DFT results

Formula & Space group & System & experiment & Theory & Remark & Highest phonon wavenumber at q = 0 (without LO–TO splitting) [1/cm] \\
\hline
zincblende aluminum monophosphide & - & (110) plane strained biaxially by -1% & unstrained AlP (zincblende, F-43m): zone-centre TO phonon 54.5 meV & GFN1-xTB (tight binding) & without LO-TO splitting & 383 \\
tetragonal NaLaTa2O7 & P4/mmm, #123 & - & - & SevenNet-l3i5 (machine-learned potential) & without LO-TO splitting & 876 \\
PbZnSe2 & R-3m & -1.2% biaxial strain in the (0001) plane & - & PBEsol & without LO-TO splitting & 165 \\
GeSi3 & P3m1 & +2% biaxial strain in the (10-10) plane, other dimensions held & Si0.75Ge0.25 (diamond-type random alloy, Fd-3m): highest zone-centre phonon 502 cm⁻¹ (film, 300 K, Raman scattering) & Tersoff (force field) & without LO-TO splitting & 494 \\
orthorhombic Hf2ZrTiO8 & C222, #21 & (001) plane strained biaxially by +1% & - & PBEsol & without LO-TO splitting & 817 \\
PbTaO3 & Pm-3m & - & - & SCAN & without LO-TO splitting & 551 \\
hexagonal LuLaRu6Si4 & P6/mmm, #191 & - & - & PET-OMAD-S (machine-learned potential) & without LO-TO splitting & 467 \\
Si5Ge3Sn2 & R3m & - & - & LDA & without LO-TO splitting & 463 \\
B2 YMg & - & - & - & PBEsol & without LO-TO splitting & 229 \\
tetragonal NaAgCl2 & P4/mmm, #123 & (110) plane strained biaxially by +1.6% & - & PBEsol & without LO-TO splitting & 218 \\
trigonal InAl2N3 & P3m1, #156 & - & - & PBEsol & without LO-TO splitting & 779 \\
cubic Ce2NiZrO6 & Fm-3m, #225 & - & - & SevenNet-0 (machine-learned potential) & without LO-TO splitting & 826 \\
trigonal hafnium(IV) telluride (HfTe2) & P-3m1, #164 & -4.5% [1-100] uniaxial strain & - & optB88-vdW & without LO-TO splitting & 176 \\
greenockite (cadmium monosulfide) & - & - & CdS (F-43m): highest zone-centre phonon 246 cm⁻¹ (film, 4.1 nm, 100 K, in situ resonant Raman) & PBE & without LO-TO splitting & 277 \\
Au3Cu3Sn2 & P-6m2 & - & - & MACE-MPA-0 (machine-learned potential) & without LO-TO splitting & 164 \\
orthorhombic CuInF4 & Cmmm, #65 & - & - & SevenNet-0 (machine-learned potential) & without LO-TO splitting & 403 \\